First-principles data

We ran PBEsol on Al2AsB2NP2 in C2 and found that its Hill shear modulus is 81.59 GPa, its VRH-averaged elastic modulus E is 204.4 GPa, its highest Γ-point phonon frequency of the simulation cell is 846.4 cm^-1, its energy relative to the composition-weighted average of B2Al2NP3 and B2Al2NAs3 in their C2 forms is -19.16 meV per atom, its Poisson's ratio (Voigt–Reuss–Hill average) is 0.252 and its aggregate compressional wave velocity V_P is 8.444 km s⁻¹.

When YRu2Cu2C in P4/mmm is calculated with SevenNet-0 (machine-learned potential), the second-order elastic constant C44 is 9.62 GPa, the Poisson's ratio (Voigt–Reuss–Hill average) is 0.414, the aggregate compressional wave velocity V_P is 4.908 km s⁻¹, the polycrystalline transverse sound velocity is 1.884 km s⁻¹ and the Debye temperature from elastic wave velocities is 259.5 K.

When intermetallic LaLuScAu3 in I4/mmm is calculated with vdW-DF-C09 (remark: doubtful: it includes the strain energy of another functional's geometry), the heat of formation is -0.79 eV/atom.

In the lab, unstrained Mo2C (phase not stated) shows a band gap of 0 eV (a metal, no gap). We ran HSE06 on Mo2C in Pnnm (on the lattice of Nb2C) and found that its calculated bandgap is 0.00 eV.

In experiments on unstrained WS2 (P63/mmc), the highest zone-centre phonon is 438.3 cm⁻¹ (powder, 300 K, infrared reflectance). When tungstenite (tungsten disulfide) in P63/mmc ([0001]–[1-100] shear strain: +4.5%) is calculated with HSE06+D3 (remark: without LO-TO splitting), the highest optical phonon frequency at Γ is 461 cm^-1.

When intermetallic Ga4Sn in C2/m is calculated with HSE06, the mean density of states in a window of roughly ±0.2 eV centred on E_F is 0.305 states/eV per atom.

We ran BLYP on ScTiCo4Al2 in P4/mmm and found that its calculated bandgap is 0.00 eV.

When Ta2WNb3 in Amm2 is calculated with vdW-DF3-opt2 (remark: doubtful: it includes the strain energy of another functional's geometry), the heat of formation is -0.02 eV/atom.

We ran r2SCAN on 211 MAX phase vanadium aluminum carbide (remark: without LO-TO splitting) and found that its highest optical phonon frequency at Γ is 701 cm^-1.

When CsLiZnSe2 in I-4m2 is calculated with LDA, the calculated bandgap is 1.73 eV.

We ran r2SCAN on intermetallic CaLi2 in Fd-3m (cell parameters taken from CaAl2) and found that its total EPC strength λ is 0.456 and its average distance an electron travels between collisions at 300 K is 4.850 nm.

We ran mBEEF on RbMgZnBO3Br2 in R3 and found that its heat of formation is -2.28 eV/atom.

We ran MEAM (force field) on Co5Pd in P-3m1 (at 5 GPa) (remark: without LO-TO splitting) and found that its highest optical phonon frequency at Γ is 327 cm^-1.

We ran PBEsol on Cl4Fr2INa3 in Cm and found that its average nearest-neighbor distance around I (CN = 2) is 2.974 Å and its average nearest-neighbor distance around Cl (CN = 2) is 2.830 Å.

We ran PBEsol on In2ScAlAs4 in R3m and found that its electron effective mass m* is 0.08 m₀.

Experimentally, SrCO3 (Pnma) has a volume of 12.84 Å³/atom (diffraction). We ran rMS-RPBEl on strontium carbonate in Imm2 and found that its volume per atom is 14.7 Å3/atom.

When Sc2TiRu3Si3 (scandium titanium ruthenium silicide) in Amm2 is calculated with PBEsol, the heat of formation is -0.94 eV/atom.

When NbS3Se3Sn2 in P3m1 (at a pressure of 2 GPa) is calculated with optB88-vdW, the mean density of states in a window of roughly ±0.2 eV centred on E_F is 0.317 states/eV per atom.

We ran WC on Hf4CuC2S in P-6m2 and found that its calculated bandgap is 0.00 eV.

When LaPdGa in P-6m2 is calculated with PBEsol, the volume per atom is 22.0 Å3/atom.

We ran MACE-MPA-0 (machine-learned potential) on Rh3CuIn4 in P4/mmm and found that its heat of formation is -0.29 eV/atom.

We ran Stillinger-Weber (force field) on Cd3ZnSeTe3 in Pmm2 and found that its Hill shear modulus is 22.14 GPa, its VRH-averaged elastic modulus E is 57.49 GPa, its Poisson's ratio (Voigt–Reuss–Hill average) is 0.298, its aggregate compressional wave velocity V_P is 3.641 km s⁻¹, its polycrystalline transverse sound velocity is 1.952 km s⁻¹ and its Debye temperature from elastic wave velocities is 206.9 K.

When Ca2AlGaNb2O10 in C2 is calculated with EV93, the mean electronic dielectric constant ε_∞ is 4.232 and the directionally averaged long-wavelength refractive index is 2.057.

When CsRbZnSe (cesium rubidium zinc selenide) in F-43m is calculated with r2SCAN, the calculated bandgap is 2.00 eV.